When cubic Tl3InF6 (No. 225) is calculated with HSE, the net spin moment is 0.00 Bohr magnetons per atom.
We ran r2SCAN+U on monoclinic K2NiRhO6 (No. 15) and found that its formation energy is -1.12 eV atom⁻¹.
We ran rev-vdW-DF2 on orthorhombic rubidium perchlorate (No. 63) and found that its formation energy is -0.69 eV atom⁻¹. In the lab, RbClO4 (Pnma) shows a formation enthalpy of -437.2 kJ/mol (298.15 K, evaluated thermochemical table).
When cubic Ba2ZnTeO6 (No. 225) is calculated with r²SCAN, the formation energy is -2.21 eV atom⁻¹.
We ran r²SCAN on rhombohedral LiCd4Bi3 (No. 166) and found that its net spin moment is 0.00 Bohr magnetons per atom.
When AlBN2 (I-42d) is calculated with r²SCAN, the calculated band gap is 3.50 eV.
When tetragonal BaLuRu4Ge4 (No. 123) is calculated with r²SCAN, the formation energy is -0.57 eV atom⁻¹.
We ran r²SCAN on cryolite (trisodium hexafluoroaluminate) and found that its atomic volume is 11.5 Å³ per atom. Experimentally, it has a volume of 11.79 Å³/atom (295 K, diffraction).
When orthorhombic MgHg2 (No. 62) is calculated with r²SCAN, the net spin moment is 0.00 Bohr magnetons per atom.
We ran r2SCAN+U on Cr2Te4O11 (P21/c) and found that its largest atom-resolved magnetic moment is 2.41 μ_B, its magnetic polarization J is 0.00 T and its energy of the lowest non-ferromagnetic order relative to the ferromagnetic state is -2 meV per magnetic atom.
When Na3Mn2O5 (P-1) is calculated with r2SCAN+U, the calculated band gap is 1.59 eV.
When monoclinic TlInCl2 (No. 11) is calculated with HSE, the calculated minimum direct energy gap is 2.41 eV.
When rhombohedral ordered Hf0.5Zr0.5ReTc (No. 160) is calculated with r²SCAN, the atomic volume is 17.0 Å³ per atom.
We ran HSE on TiSbI3Cl4 (R-3) and found that its calculated band gap is 2.34 eV.
We ran r2SCAN+U on monoclinic NaMn3O6 (No. 11) and found that its calculated minimum direct energy gap is 1.35 eV.
When LaBiO2Cl2 (P4/nmm) is calculated with r2SCANh, the calculated band gap is 3.81 eV.